DFT results

Na₂CeSbTe₄ in P2/m by r²SCAN+rVV10 => mean atomic volume 32 A^3/atom
CaPdGe in P-62m by DFT (r2SCAN) => mean atomic volume 20 A^3/atom
Zr₆FeIn₂ in P6̄2m by DFT (r2SCAN) => mean atomic volume 22 A^3/atom
ZnSb2Te in R3m by r²SCAN+rVV10 => mean atomic volume 31 A^3/atom
RbGaTe₂ in I4/mcm by r²SCAN+rVV10 => mean atomic volume 34 A^3/atom
La7ReBr12 in R-3 by r²SCAN+rVV10 => mean atomic volume 36 A^3/atom
MnSO₄ (manganous sulfate) in C2/c by r²SCAN+U => mean atomic volume 13 A^3/atom [experiment: MnSO4 (Cmcm): volume = 12.09 Å³/atom (diffraction)]
Pd9PtCu2 in P4/mmm by DFT (r2SCAN) => mean atomic volume 14 A^3/atom